First-principles data

| Compound | Space group | System | Functional | Theoretical lowest direct band-gap energy E_dir [eV] | expt. |
|---|---|---|---|---|---|
| orthorhombic ordered Sc0.2In0.4Ga0.4N | Imm2, no. 44 | - | HSE06 | 1.996 | - |
| orthorhombic Ba2ZnBi2 | Ibam, no. 72 | uniaxially strained by +2.4% along [010], zero transverse strain | PBEsol+D3 | 0.434 | - |
| K2AlInSb2 | Cm | - | LDA | 0.652 | - |
| YTaN2O | P21/c | - | PBEsol | 1.806 | YTaN2O (alloy, Pnma): band gap 2.1 eV (diffuse reflectance) |
| BeAg2GeTe4 | Ama2 | - | r2SCANh | 0.633 | - |
| rhombohedral carbonyl sulfide | R3m, no. 160 | - | r2SCAN+D3(BJ) | 5.252 | - |
| orthorhombic CH4N2O | Pnma, no. 62 | - | TPSS | 5.616 | - |
| triclinic ordered Zn1.5Cd0.5GaNO2 | P1, no. 1 | under uniaxial strain of +1.5% in the [100] direction | DD-r2SCANH | 2.330 | - |
| rhombohedral Rb2ZrI3Br3 | R-3m, no. 166 | at p = 2 GPa | LDA | 1.589 | - |
| C20H20S2 | P-1 | at 2 GPa | r2SCAN0 | 4.091 | - |
| rhombohedral Ga7P2As4Sb | R3m, no. 160 | - | r2SCAN | 0.203 | - |
| triclinic C18H12Br4 | P-1, no. 2 | -1.2% (001) biaxial strain | r2SCAN+D3(BJ) | 1.431 | - |